According to GGA-PBE, Ag2ZnSnO4 (C2/m) (remark: without LO-TO splitting) has a top optical phonon of 596 cm-1.
At the GGA-PBE level, a (110) slab of L10 PtZn (10.2 Å film) shows a mean distance to the nearest neighbour of 2.665 Å, a distance between the film's outermost nuclei of 8.319 Å and a shortest distance between two atoms of 2.622 Å.
According to PBE+D3(BJ), a freestanding sheet of 1T-TaSe$_2$ (P$\bar{3}$m1) (1 layer) has a work function of 4.64 eV. In experiments on TaSe2 (P63/mmc), the work function is 5.5 eV (film, 4 layers, in-situ ultraviolet photoemission).
According to SevenNet-0 (machine-learned potential), a (110) slab of AgNiAl (I4mm) (8.5 Å film) has a surface energy of 1.29 J/m2.
At the revPBE level, TaVNb$_4$N$_6$ (P$\bar{6}$2m) (remark: doubtful: it includes the strain energy of another functional's geometry) shows an energy of formation of -0.99 eV/atom.
According to GGA-PBEsol, Al$_4$SbP$_3$ (P$\bar{4}$3m) has a hole mass (harmonic mean over directions) of 0.278 m_e, a highest zone-centre vibration of the computed cell of 405.1 cm⁻¹ and an energy of mixing from AlSb and AlP in the F-43m structure of 56.19 meV/atom.
At the r²SCAN level, a (010) slab of LaSbO$_4$ (Pbcn) (19.4 Å film) shows a surface energy of 1.04 J/m2.
According to mBJ, In$_5$GaP$_6$ (P31m) has a theoretical band gap of 1.55 eV.